Simulation summary

According to HLE17, the Al_Pb[0] defect (site 2 of 2) in NaAlPb2O6 [R3] (supercell of 40 atoms) has a calculated widest gap near the Fermi level of 0.396 eV and a calculated gap between filled and empty levels of 0.211 eV.
According to r²SCAN, the Ga_Pt defect (site 3 of 3) in Pt5Au [P4/mmm] (1/20 substitution) has a lattice constant a of 2.807 Å, a lattice constant c of 11.88 Å, a mean distance from the doped site to its 12 nearest neighbours of 2.759 Å and a change in volume per atom of -0.337 %.
According to LDA, a (11-20)-oriented surface of Zr2TiN [P6_3/mmc] (7.9 Å thin film) has a work function of 3.33 eV.
According to GGA-PBEsol, a (101)-oriented surface of Ti4VGe3 [I4/mcm] (8.8 Å thin film) has a density of states within about 0.2 eV of the Fermi level of 1.136 states/eV per atom.
According to r²SCAN, a (10-10)-oriented surface of MnNiSe2 [P-3m1] (9.4 Å thin film) has a mean distance to the nearest neighbour of 2.549 Å, a distance between the film's outermost nuclei of 8.841 Å and a shortest distance between two atoms of 2.495 Å.
According to PET-OMAD-S (machine-learned potential), the (001) surface of ZrPdSb [Pnma] (15.8 Å film) has a surface energy of 1.50 J/m2.
According to GGA-PBEsol, the (11-20) surface of Au2In2SnBi [R3m] (4.6 Å film) has a surface energy of 0.60 J/m2.
At the HSE06 level, a (11-20)-oriented surface of InAl3PAs3 [R3m] (10.1 Å thin film) shows a surface energy of 0.77 J/m2.
According to GGA-PBEsol, the Cd_Ge defect in inverse Heusler Fe2CoGe (1/8 substitution) has a largest spin moment on one atom of 2.674 μB.
According to GGA-PBEsol, Li12Ta3BiO16 [R3m] has an electron effective mass of 1.76 m_e.
At the GGA-PBEsol level, the Sn_Si defect in V3Mn4Si [R-3m] (1/4 substitution) shows a substitution energy of 2.39 eV.
At the GGA-PBEsol level, baddeleyite-type TaNO shows a volume of 10.6 Å³/atom. In the lab, it shows a volume of 10.66 Å³/atom (diffraction).
At the LDA level, a (10-10)-oriented surface of Zn3SeTe2 [P6_3mc] (10.9 Å thin film) shows an ionization potential of 5.35 eV.
According to DD-r2SCANH, Gd substituting for Mo in MoO3-II [P21/m] (1 in 8) has a calculated gap between filled and empty levels of 3.074 eV, a net spin moment of the cell of 4 μB and a largest spin moment on one atom of 6.815 μB.
According to r²SCAN, the (10-10) surface of Mg4Rh2PtAu [R-3m] (5.1 Å film) has a surface energy of 1.72 J/m2.
According to HSE06, the In_Zn defect in Sc2Rh4ZnSn [R-3m] (1/4 substitution) has a density of states within about 0.4 eV of the Fermi level of 0.293 states/eV per atom.